First-principles data

* zirconium silicate (ZrSiO₄) (space group P2₁): HSE06@PBE calculated band gap E_g 6.45 eV [lab value: ZrSiO4 (amorphous): band gap 6.0 eV]
* ZrTaN2 (space group P-6m2): revPBE calculated band gap E_g 0.00 eV
* Ga3B3N4P2 (space group P3m1): r2SCAN meta-GGA calculated band gap E_g 0.00 eV
* α-PbO2-type tin dioxide, biaxially strained by +2% in the (010) plane, cell otherwise fixed: HSE06@PBE calculated band gap E_g 2.49 eV [lab value: SnO2 (Pbcn): band gap 3.74 eV (film, optical transmission)]
* AlAs₂B (space group P6̄m2): r²SCAN+D3(BJ) (remark: doubtful: so small a gap may close between the k-points) calculated band gap E_g 0.06 eV
* YSc2GaN4 (space group R3m), R3m order with 20% unlike pairs: DFT (PBE) calculated band gap E_g 0.55 eV
* NaCl-type silver chloride: HSE06@PBE calculated band gap E_g 2.35 eV [lab value: band gap 3.2 eV (indirect)]
* rutile-type ZrO2 (space group P42/mnm): PBE0@PBE calculated band gap E_g 6.27 eV [lab value: ZrO2 (phase not stated): band gap 5.8 eV (indirect)]